First-principles data

* GaP2 (space group Cmc2_1): HSE06 theoretical least direct gap 1.25 eV
* Zn10Si9As14P2Te4 (space group C2): r2SCANh theoretical least direct gap 1.95 eV, theoretical band gap with spin-orbit coupling 1.78 eV, density 4.82 g/cm³, energy above competing phases 34 meV/atom
* La2Ti4O11 (space group P2_1): HSE06 theoretical least direct gap 3.90 eV, theoretical band gap with spin-orbit coupling 3.85 eV
* Lu4B6O15 (space group R3): HSE06 theoretical least direct gap 6.66 eV
* Ir2Pt3P10 (space group P21/c): HSEsol theoretical least direct gap 1.61 eV, theoretical band gap with spin-orbit coupling 1.31 eV, density 9.48 g/cm³, energy above competing phases 12 meV/atom
* c-boron nitride: HSE06 theoretical least direct gap 10.65 eV, density 3.54 g/cm³, energy above competing phases 41 meV/atom; vs experimental value: density 3.48 g/cm³ (cubic, theoretical full density); BN (hexagonal (layered), P63/mmc): smallest direct gap 6.42 eV (film, 300 K, photocurrent excitation spectroscopy)
* Cu2MgGeTe4 (space group I-42m): HSE06 theoretical least direct gap 0.95 eV
* AgCuSb2S4 (space group P2_1/m): HSE06 theoretical least direct gap 1.61 eV
* Sn(NH3)ICl (space group P1): HSE06 theoretical least direct gap 3.46 eV
* BeGa2GeN4 (space group I-42m): HSE06 theoretical least direct gap 3.89 eV
* LiMg11HgAu5Al6O24 (space group P-1): HSE06 theoretical least direct gap 2.52 eV, theoretical band gap with spin-orbit coupling 2.25 eV
* Ag2CdGeTe4 (space group I-42m): HSE06+D3 theoretical least direct gap 0.67 eV, theoretical band gap with spin-orbit coupling 0.42 eV, density 6.18 g/cm³, energy above competing phases 34 meV/atom
* Li2In2AlGe2As (space group Imm2): r2SCANh theoretical least direct gap 0.89 eV, density 4.75 g/cm³, energy above competing phases 53 meV/atom
* orthorhombic Ni4Nb2O9 (space group Pbcn): r2SCAN+U theoretical least direct gap 2.89 eV
* CuGaGeSiAsP3 (space group P1): HSE06 theoretical least direct gap 1.62 eV, theoretical band gap with spin-orbit coupling 1.39 eV, density 4.25 g/cm³, energy above competing phases 12 meV/atom
* Cu2NiSiO4 (space group P2/m): r2SCAN+U theoretical least direct gap 2.27 eV
* FeBe3B2 (space group Imm2): r2SCAN theoretical least direct gap 1.18 eV
* Ca2AgO3 (space group P-1): HSE06 theoretical least direct gap 1.91 eV, theoretical band gap with spin-orbit coupling 1.83 eV, density 4.73 g/cm³, energy above competing phases 46 meV/atom
* Hg2MoO4 (space group P2/c): HSE06 theoretical least direct gap 3.48 eV, theoretical band gap with spin-orbit coupling 3.01 eV
* HgGaAlSiAs4 (space group Pc): HSE06 theoretical least direct gap 1.44 eV, theoretical band gap with spin-orbit coupling 1.34 eV, density 5.54 g/cm³, energy above competing phases 19 meV/atom
* LiYTi2O6 (space group Pmc2_1): r2SCAN theoretical least direct gap 3.80 eV
* Cu2ZnTiTe4 (space group P3_1): HSE06 theoretical least direct gap 2.05 eV
* RbPbAt3 (space group R3c): HSE06 theoretical least direct gap 2.05 eV
* Sr2SiO4 (distrontium silicate) (space group Pna2_1): HSE06 theoretical least direct gap 6.22 eV